Simulation summary

CaMgRh$_2$N$_2$ (Fmmm, #69) by DFT (r2SCAN) (remark: without LO-TO splitting) => highest phonon wavenumber at q = 0 (without LO–TO splitting) 876 1/cm
HfPb2GeO8 (Cmm2) by LMBJ => direction-averaged hole mass m$_h$ (harmonic mean) 2.389 m_e
LiBiCl$_6$ (P312, #149) by DFT-PBEsol => G$_{VRH}$ 7.18 GPa, aggregate Young's modulus Y (VRH) 18.78 GPa, elastic stiffness c11 28.37 GPa, elastic stiffness c12 11.38 GPa, elastic stiffness c13 8.28 GPa
NbAg4 (I4/m) by DFT (r2SCAN) (remark: without LO-TO splitting) => highest phonon wavenumber at q = 0 (without LO–TO splitting) 180 1/cm
B$_4$PAsSb$_2$ (Amm2, #38), +1.5% biaxial strain in the (010) plane, other dimensions held by hybrid DFT (HSE06) => calculated direct band gap 1.298 eV
In$_2$CO (R-3m, #166) by DFT-PBEsol => ΔH$_f$ 0.0 eV per atom
pyrochlore calcium pyrotantalate by PET-OMat-S (machine-learned potential) => atomic volume 13 A^3/atom [lab value: volume 12.67 Å³/atom (diffraction)]
Cd2ScIn3O8 (R-3m) by MACE-MPA-0+D3(BJ) (machine-learned potential) => G$_{VRH}$ 44.50 GPa, aggregate Young's modulus Y (VRH) 120.3 GPa, highest zone-center phonon frequency of the computed cell 589.9 1/cm, ΔE$_{mix}$ vs. Fd-3m CdIn$_2$O$_4$ and Fd-3m CdSc$_2$O$_4$ 16.72 meV per atom, ν$_{VRH}$ 0.351, polycrystalline P-wave velocity 5.546 km/s
Ti$_2$Ge (P6$_3$/mmc, #194) by hybrid DFT (HSE06) (remark: without LO-TO splitting) => highest phonon wavenumber at q = 0 (without LO–TO splitting) 324 1/cm
K$_2$AgIrH$_6$ (P-3m1, #164) by rev-vdW-DF2 => min. optical phonon freq. at Γ (imag. as negative) 24.27 1/cm
ZnSbS$_3$ (C2/m, #12) by optB86b-vdW (remark: doubtful: the gap is so narrow that the bands may be inverted) => direction-averaged hole mass m$_h$ (harmonic mean) 0.654 m_e
ceria (CeO$_2$) (Fm-3m, #225), -3% biaxial strain in the (110) plane by DFT (r2SCAN) => ΔE vs. the undeformed cell 23.28 meV per atom, mean in-plane stress (negative in compression) -9.539 GPa
ordered Rb$_{0.6}$Na$_{0.2}$Li$_{0.2}$I (Imm2, #44) by hybrid DFT (HSE06) => atomic volume 41 A^3/atom
TaWNiCu (Pmmm) by mBEEF => ΔH$_f$ 0.1 eV per atom
Zr$_2$TiS$_3$H$_3$I$_3$ (Cm, #8) by rev-vdW-DF2 => ΔH$_f$ -1.2 eV per atom
TiSi$_2$C$_3$ (P6$_3$mc, #186) by DFT (r2SCAN) => calculated direct band gap 1.786 eV